[PET-OMat-S (machine-learned potential)] ZrTa6C7 (R-3m): arithmetic mean of the Voigt and Reuss shear moduli = 181.8 GPa, polycrystalline Young's modulus (Hill) = 452.6 GPa, C11 = 526.9 GPa, C12 = 164.9 GPa, C13 = 196.2 GPa, C33 = 488.2 GPa
[GGA-PBEsol] tetragonal BaCaTi₂O₆ (P4/mmm, No. 123) (remark: without LO-TO splitting): highest phonon wavenumber at q = 0 (without LO–TO splitting) = 772 cm⁻¹
[r²SCAN] NbWCN (P3m1): mean density of states in a window of roughly ±0.2 eV centred on EF = 0.113 states/eV per atom
[GGA-PBEsol] tetragonal KZn₂Al₂ (I4/mmm, No. 139): mean density of states in a window of roughly ±0.2 eV centred on EF = 0.459 states/eV per atom
[GGA-PBE] Al4AsSb3 (P-43m) (remark: without LO-TO splitting): highest phonon wavenumber at q = 0 (without LO–TO splitting) = 344 cm⁻¹
[r²SCAN] trigonal BaSr₂Ti₃O₉ (P-3m1, No. 164), biaxial ε∥ = +1%, (0001) plane: out-of-plane strain normal to (0001) = -0.563 %
[PET-OMat-S (machine-learned potential)] rhombohedral ScBi₂FeO₆ (R3, No. 146), biaxial ε∥ = +0.75%, (0001) plane (remark: not the ground state; without LO-TO splitting): highest phonon wavenumber at q = 0 (without LO–TO splitting) = 623 cm⁻¹
[MACE-MPA-0 (machine-learned potential)] trigonal InGa₃Al₂N₆ (P3m1, No. 156): arithmetic mean of the Voigt and Reuss shear moduli = 90.78 GPa, polycrystalline Young's modulus (Hill) = 229.6 GPa, C11 = 313.7 GPa, C12 = 98.32 GPa, C13 = 70.68 GPa, C33 = 355.1 GPa
[r²SCAN] Li8S3O (Pm-3m): electron effective mass = 0.46 m0
[r²SCAN] TaPO5 (C2/c): density = 5.464 g/cm^3, average nearest-neighbour interatomic distance = 1.641 Å, cell length a = 7.450 Å, unit-cell edge length b = 7.378 Å, c-axis length = 7.422 Å, conventional unit-cell parameter β = 119.6 degrees
[GGA-PBEsol] trigonal CoAg₂ (P-3m1, No. 164), constrained to the CoCu₂ lattice: average nearest-neighbour interatomic distance = 2.458 Å, ⟨dNN⟩ (Ag site, 12-fold coordination) = 2.511 Å
[PET-MAD-S 1.6 (machine-learned potential)] monoclinic InGa₂Sb₂As (Cm, No. 8): Debye temperature from elastic constants = 245.9 K
[LDA] monoclinic MoTa₃O₈ (Cm, No. 8), under 6 GPa pressure: mean density of states in a window of roughly ±0.4 eV centred on EF = 0.228 states/eV per atom
[GGA-PBE] FeSi-type OsSi (P213): bulk modulus B0 = 212 GPa
[GGA-PBEsol] ferroelectric orthorhombic HfO₂: theoretical band gap = 4.3 eV [observed: HfO2 (phase not stated): band gap 5.65 eV (300 K)]
[HSE06@PBE] B1 LiCl: theoretical band gap = 7.8 eV [observed: band gap 9.5 eV (rock-salt, approximate)]
[MACE-MPA-0 (machine-learned potential)] rhombohedral In₃B₂PSb₄ (R3m, No. 160): bulk modulus B0 = 47 GPa
[GGA-PBE] hexagonal ZrMoN₂ (P-6m2, No. 187), biaxial ε∥ = +2%, (0001) plane: mean density of states in a window of roughly ±0.2 eV centred on EF = 0.267 states/eV per atom, ⟨vF⟩ = 2.247 10⁵ m/s, energy relative to the unstrained structure = 14.91 meV per atom, average in-plane normal stress (+ tensile, − compressive) = 10.32 GPa
[GGA-PBEsol] hexagonal TiC (P6₃mc, No. 186): density = 4.319 g/cm^3, average nearest-neighbour interatomic distance = 2.022 Å, cell length a = 3.527 Å, c-axis length = 8.548 Å, ⟨dNN⟩ (Ti site, 4-fold coordination) = 2.065 Å [observed: TiC (cubic, Fm-3m): density 4.9 g/cm³]
[GGA-PBE] spinel Hf₃N₄: theoretical band gap = 0.9 eV [observed: Hf3N4 (cubic (c-Hf3N4), I-43d): band gap 1.8 eV]
[r²SCAN] orthorhombic Pd₂As (Cmc2₁, No. 36), biaxial ε∥ = -0.75%, (001) plane: largest As–ligand distance in the first coordination shell = 2.878 Å, out-of-plane strain normal to (001) = 0.738 %
[r²SCAN] orthorhombic SrSnO₃ (Imma, No. 74), under 2.5 GPa pressure: density = 6.429 g/cm^3, average nearest-neighbour interatomic distance = 2.138 Å, d_min(Sn–any atom) = 2.049 Å [observed: SrSnO3 (perovskite, Pnma) at ambient pressure: density 6.434 g/cm³ (from unit-cell volume)]
[r²SCAN] trigonal TiPbCSn (P3m1, No. 156): mean density of states in a window of roughly ±0.2 eV centred on EF = 0.535 states/eV per atom, DOS spin polarization near EF = 45.46 %, maximum local spin moment = 1.638 μ_B
[GGA-PBE] tetragonal La₂Mn₂O₃Se₂ (I4/mmm, No. 139), ferromagnetic order: cell length a = 4.148 Å, c-axis length = 19.07 Å, density = 6.008 g/cm^3, average nearest-neighbour interatomic distance = 2.378 Å [observed: La2Mn2O3Se2 (I4/mmm): a = 4.139 Å (powder, 295 K, combined X-ray and neutron Rietveld refinement)]